First-principles data

1. AgLiNa6S4 [C2/m], +2% biaxial strain in the (010) plane, other dimensions held: PET-OMat-S (machine-learned potential) strain energy per atom 3.936 meV/atom, ⟨σ∥⟩ (tension positive) 1.282 GPa
2. Mo2Sn2Se3Te5 [P3m1]: HSEsol calculated energy gap 0.00 eV
3. WSeTe [P-3m1], +1% biaxial strain in the (0001) plane: r²SCAN+D3(BJ) length of lattice vector a 3.449 angstrom, c lattice constant 13.56 angstrom, density 9.282 g/cm3, average nearest-neighbor distance ⟨dNN⟩ 2.608 angstrom, minimum first-shell distance around Te 2.714 angstrom, largest Te–ligand distance in the first coordination shell 2.714 angstrom
4. Cd3Al2Ge3C2 [P-6m2], at 3 GPa: PET-OMat-S (machine-learned potential) V/N 18.7 Å³ per atom
5. H2Mg2SiO5 [Imm2], +1% biaxial strain in the (001) plane: HSE06@PBE calculated lowest direct band-gap energy E_dir 6.463 eV
6. TiWSi4 [F222], -0.8% biaxial strain in the (001) plane: PBE density of states N(E) averaged over approximately EF ± 0.2 eV 0.319 states/eV per atom, strain energy per atom 1.679 meV/atom, ⟨σ∥⟩ (tension positive) -2.408 GPa
7. cubic perovskite cesium lead chloride: PBE hole conductivity effective mass (directional harmonic mean) 0.217 m_e
8. PtGeSTe [R3m]: PBEsol V/N 19.6 Å³ per atom
9. monoclinic ZrO2 [P21/c], -1.5% biaxial strain in the (010) plane, other dimensions held: HSE06@PBE calculated lowest direct band-gap energy E_dir 5.620 eV [experimental value: unstrained ZrO2 (monoclinic, P21/c): smallest direct gap 5.3 eV (electron energy loss spectroscopy)]
10. Ta3Nb3Ge2 [R32]: PBE calculated energy gap 0.00 eV
11. Ga8Se5S3 [P3m1], +0.5% biaxial strain in the (0001) plane: PBE+D3(BJ) strain energy per atom 0.429 meV/atom, ⟨σ∥⟩ (tension positive) 0.580 GPa
12. SnTi2SiO8 [Pmmm], at 4 GPa: PBEsol V/N 10.1 Å³ per atom